r²SCAN+D3(BJ) predicts that C6H16O14 (space group P-1) (at 2 GPa) has a cell volume per atom of 7 A^3/atom. Measurements on C6H16O14 (P-1) at ambient pressure find a volume of 7.50 Å³/atom (295 K, diffraction).
PET-OMAD-S+D3(BJ) (machine-learned potential) gives BTe3O3F15 (space group P63/m) (+1.5% biaxial strain in the (0001) plane) a cell volume per atom of 16 A^3/atom. Experimentally, unstrained BTe3O3F15 (P63/m) has a volume of 15.40 Å³/atom (diffraction).
PBEsol gives Mn3Fe2Co2 (space group R3m) (+0.5% biaxial strain in the (0001) plane) a cell volume per atom of 10 A^3/atom.
HSE06 gives GdFeGe2 (space group Cmcm) (remark: doubtful: it relaxed to a cell whose proportions differ from the given one's by over 8%) a cell volume per atom of 20 A^3/atom.
PBEsol predicts that 4H-germanium (+1% uniaxial strain along [0001]) has a cell volume per atom of 23 A^3/atom. When unstrained Ge (Fd-3m) is measured, the volume is 22.64 Å³/atom (298 K, diffraction).
SevenNet-0 (machine-learned potential) gives ZnO (space group Pm-3m) a cell volume per atom of 10 A^3/atom. Measurements on ZnO (P63mc) find a volume of 11.90 Å³/atom (298 K, diffraction).
PBEsol gives Ba3In2Bi4 (space group C2/m) a cell volume per atom of 37 A^3/atom.
PBEsol gives Ba2CaMnO6 (space group Fm-3m) a cell volume per atom of 13 A^3/atom.
LAK gives antiperovskite Ba3SnO (space group Pm-3m) (+3% uniaxial strain along [001]) a cell volume per atom of 35 A^3/atom. Experiment gives unstrained Ba3SnO (Pm-3m) a volume of 32.34 Å³/atom (diffraction).
PBEsol predicts that Fe9O10 (space group P-1) (remark: not the ground state) has a cell volume per atom of 10 A^3/atom.
PET-MAD-S 1.6 (machine-learned potential) predicts that Hf2IrPtCu2Al2 (space group P-4m2) has a cell volume per atom of 15 A^3/atom.
PBEsol predicts that half-Heusler NiMnSb has a cell volume per atom of 16 A^3/atom. When it is measured, the volume is 17.29 Å³/atom (diffraction).
PET-MAD-S 1.6 (machine-learned potential) gives ordered NiSi0.5Ge0.5 (space group Fm-3m) (at 12 GPa) a cell volume per atom of 11 A^3/atom.
PBEsol predicts that SrTiV2O8 (space group P-3m1) has a cell volume per atom of 14 A^3/atom.
HSE06 predicts that TaW3Cu2 (space group Cmmm) (+1.5% uniaxial strain along [010]) has a cell volume per atom of 15 A^3/atom.
PBEsol gives Be2HgZn2Se5 (space group R3m) (-1.5% uniaxial strain along [11-20]) a cell volume per atom of 21 A^3/atom.
PBEsol gives MnAl6Ge2 (space group P-62m) a cell volume per atom of 16 A^3/atom.
r²SCAN+D3(BJ) gives Te2O3F2 (space group P-1) (+1.2% uniaxial strain along [100]) a cell volume per atom of 14 A^3/atom.
EAM (force field) gives Ni2PtAl5 (space group Imm2) a cell volume per atom of 15 A^3/atom.
PET-OMat-S (machine-learned potential) predicts that Sc4PSeS2 (space group P2/m) (+2% biaxial strain in the (100) plane) has a cell volume per atom of 19 A^3/atom.
GFN1-xTB (tight binding) predicts that In4AlP4Sb (space group R3m) (+1% uniaxial strain along [0001]) has a cell volume per atom of 27 A^3/atom.
PBEsol gives hexagonal gadolinium(III) oxide (space group P-3m1) (-0.8% biaxial strain in the (11-20) plane) a cell volume per atom of 14 A^3/atom. Experimentally, unstrained Gd2O3 (Ia-3) has a volume of 15.80 Å³/atom (293 K, diffraction).
PBEsol gives Au2SnSb2 (space group R-3m) (+1.5% biaxial strain in the (0001) plane) a cell volume per atom of 24 A^3/atom.
PBEsol gives V2PdAuS4 (space group P312) a cell volume per atom of 16 A^3/atom.